DFT results

When 2H-CuInO2 (#194) (+3% uniaxial strain along [0001]) is calculated with PET-OMAD-S (machine-learned potential) (remark: without LO-TO splitting), the top zone-centre optical mode is 658 cm-1. As measured, unstrained CuInO2 (3-layer polytype, R-3m) has a highest zone-centre phonon of 678 cm⁻¹ (powder, Raman). We ran AM05 on SrBr2 (#136) (on the lattice of CaBr2) (remark: without LO-TO splitting) and found that its top zone-centre optical mode is 192 cm-1. We ran r2SCAN on TlSe-type KInS2 (#140) (on the lattice of TlInS2) (remark: without LO-TO splitting) and found that its top zone-centre optical mode is 340 cm-1. When BeCl2 (#72) (on the lattice of BeBr2) is calculated with rev-vdW-DF2 (remark: without LO-TO splitting), the top zone-centre optical mode is 639 cm-1. We ran SevenNet-0 (machine-learned potential) on CaPd5 (P6/mmm) (-1.6% biaxial strain in the (0001) plane) (remark: without LO-TO splitting) and found that its top zone-centre optical mode is 273 cm-1. We ran LDA on fluorite-type NiSi2 (-0.75% biaxial strain in the (001) plane) (remark: without LO-TO splitting) and found that its top zone-centre optical mode is 345 cm-1. We ran PBE on wurtzite ZnSe (#186) (+2.4% biaxial strain in the (10-10) plane, other dimensions held) (remark: without LO-TO splitting) and found that its top zone-centre optical mode is 185 cm-1. Experiment gives unstrained ZnSe (zinc blende, F-43m) a highest zone-centre phonon of 205 cm⁻¹ (powder, 300 K, Raman scattering). We ran PBE on an ultrathin sheet of TiSSe (on the lattice of HfSSe) (remark: without LO-TO splitting) and found that its top zone-centre optical mode is 298 cm-1. We ran PBE on In2AsSb (P-4m2) (remark: without LO-TO splitting) and found that its top zone-centre optical mode is 186 cm-1. When CaAg5 (#191) is calculated with AM05 (remark: without LO-TO splitting), the top zone-centre optical mode is 224 cm-1. We ran PET-OMat-S (machine-learned potential) on NiCoRuAl3 (#99) (remark: without LO-TO splitting) and found that its top zone-centre optical mode is 368 cm-1. We ran MACE-MPA-0 (machine-learned potential) on ScV (#166) (remark: without LO-TO splitting) and found that its top zone-centre optical mode is 148 cm-1.